DFT results

crystal & symmetry & case & theory & volume per atom [Å^3/atom] & experimental value \\
\hline
V₃In & Cmcm & - & DFT (PBEsol) & 14.9 & - \\
Li₂RaGeSe₄ & I-42m & - & HSE06 hybrid DFT & 26.7 & - \\
NiCu₉ & Cm & - & r2SCAN meta-GGA & 11.4 & - \\
Y₃Sc₃Al₂N₈ & R3m & under uniaxial strain of -1.5% in the [1-100] direction & HSE06 hybrid DFT & 11.6 & - \\
Rh₂VAl & Fm-3m & - & DFT (PBEsol) & 13.4 & - \\
URuGa5 & P4/mmm & +0.8% uniaxial strain along [001] & PET-OMat-S (machine-learned potential) & 18.3 & - \\
LaZn2SbAs & P4/nmm & - & HSE06 hybrid DFT & 23.0 & - \\
LaInHgS₃ & Cmcm & under uniaxial strain of -0.5% in the [100] direction & r2SCAN meta-GGA & 28.3 & - \\
CaRuFeGe₂ & I-4m2 & - & MS-B86bl & 17.5 & - \\
TlCuO₂ & P6₃/mmc & (0001) plane strained biaxially by +3% & DFT (PBEsol) & 15.9 & - \\
HfTiVTa₂C₅ & Pm & - & MACE-MPA-0 (machine-learned potential) & 10.8 & - \\
V2MoO8 & Cmm2 & - & MACE-MPA-0 (machine-learned potential) & 14.1 & volume = 13.18 Å³/atom (diffraction) \\